Simulation summary

[DFT-r2SCAN] LaNiSi2 in R3m: 300 K lattice-scattering resistivity in the basal plane = 32.48 μΩ-cm, phonon-induced electrical resistivity in the c direction at 300 K = 43.63 μΩ-cm, electron-phonon coupling parameter = 0.416, electronic mean free path at T = 300 K = 5.342 nm
[DFT-r2SCAN] Rb2NaHgF6 in Fm-3m, on the lattice of Rb2NaZnF6: nearest-neighbor distance averaged over all atoms = 2.267 angstrom, ⟨d⟩ from the Hg site to its 6 NNs = 2.121 angstrom
[DFT-r2SCAN] Ag5BrI4 in I4/mmm: calculated electronic band gap = 1.22 eV
[MS2] B2 calcium telluride (remark: doubtful: the gap is so narrow that the bands may be crossed or inverted): calculated electronic band gap = 0.09 eV; vs experiment: CaTe (Fm-3m): optical gap 4.1 eV
[HISS+SOC] NbZn2 in P6/mmm: minimum optical phonon frequency ω_min at the Γ point (imaginary modes negative) = 103.2 cm^-1
[DFT-PBEsol] BeSnSb2 in I-42d: V/N = 27.7 Å³ per atom
[optPBE-vdW] BeGePAs in I212121: CBM effective mass = 0.33 mₑ
[PET-MAD-S 1.6 (machine-learned potential)] Sn5GeSiC3 in Cm: longitudinal sound speed in the polycrystalline material = 5.007 km/s, polycrystalline transverse sound velocity = 2.816 km/s, Debye temperature (elastic) = 343.8 K